DFT results

Compound & Symmetry & Case & expt. & Functional & Remark & Result \\
\hline
HfZrN$_2$ & P4/mmm, No. 123 & - & - & DFT-PBE & - & average DOS within approximately ±0.2 eV of the Fermi level 0.308 states/eV per atom; mean carrier speed at the Fermi energy 10.09 10⁵ m/s \\
NbWSSe3 & P3m1 & - & - & DFT (LDA) & - & average DOS within approximately ±0.2 eV of the Fermi level 0.497 states/eV per atom \\
PbTi$_2$SnSe$_6$ & P4/mmm, No. 123 & - & - & MACE-MPA-0 (machine-learned potential) & - & formation energy from the elements -0.6 eV atom⁻¹ \\
In$_2$Hf$_2$O$_7$ & C2/m, No. 12 & - & - & HSE06@PBE & - & calculated E$_g$^dir 4.254 eV \\
Al$_2$SeS & - & sheet & - & DFT-PBEsol & doubtful & ionization energy 6.0 eV \\
Hf$_4$Sn$_2$SiGeO$_{16}$ & P-4m2, No. 115 & +0.8% [110] uniaxial strain & - & TPSS & - & calculated E$_g$^dir 3.490 eV \\
Ga2AlP3 & P3m1 & +2.4% biaxial strain in the (0001) plane, other dimensions held & - & DFT-PBEsol & without LO-TO splitting & highest phonon wavenumber at q = 0 (without LO–TO splitting) 444 cm-1 \\
CaIn$_2$Si$_2$ & P4mm, No. 99 & ε = +1.5% along [001], all other strain components zero & - & DFT-r2SCAN & - & calculated electronic band gap 0.0 eV \\
Zn$_2$SSe & P-4m2, No. 115 & (001)-plane biaxial strain: -0.8% & - & DFT-PBEsol & - & static dielectric constant κ 10 \\
Pb$_2$SSe & - & sheet, +0.75% in-plane biaxial strain & - & WC & doubtful & E$_{vac}$ − E$_{CBM}$ 3.2 eV \\
Zn$_2$PbGeO$_6$ & R3, No. 146 & - & - & DFT-PBE & - & lowest ω$_{opt}$(Γ) (< 0 if imaginary) 101.4 cm-1 \\
MgZn5O6 & P-4m2 & +0.75% uniaxial strain along [100] & - & DFT-PBE & - & cell volume per atom 12 Å3/atom \\
NaMgBO$_3$ & C2/c, No. 15 & - & volume 10.02 Å³/atom (295 K, diffraction) & SevenNet-l3i5+D3(BJ) (machine-learned potential) & - & cell volume per atom 10 Å3/atom \\
Ta$_2$Zr$_3$Al & R32, No. 155 & with the lattice vectors of Hf$_2$Zr$_3$Al & - & DFT-PBEsol & - & average nearest-neighbor distance ⟨d$_{NN}$⟩ 3.056 Å; avg. NN distance at the Ta site (12 neighbors) 3.100 Å \\
MgCo2O4 & Fd-3m & - & - & DFT-PBE & doubtful & calculated electronic band gap 1.0 eV \\
In2GaPAs2 & P-4m2 & +1% biaxial strain in the (001) plane & - & DFT-PBEsol & - & cell length a 4.186 Å; c 17.52 Å; D$_{calc}$ 5.195 g/cc; average nearest-neighbor distance ⟨d$_{NN}$⟩ 2.524 Å; distance from gallium to the closest atom in its first coordination shell 2.435 Å; longest Ga–neighbour distance in the first coordination sphere 2.486 Å \\